Benchmark for Sr3Fe2O4Cl2 (I4/mmm)

Lattice constant a. In the lab it is 4.01 Å. Calculations give 4.003 Å with DFT (r2SCAN).

Néel temperature. Experiment gives 378 K. Calculations give 377 K with DFT (r2SCAN) and 376 K with r2SCAN linear response, Monte Carlo.

Lattice constant c. Measurements give 22.65 Å. Calculations give 22.09 Å with DFT (r2SCAN).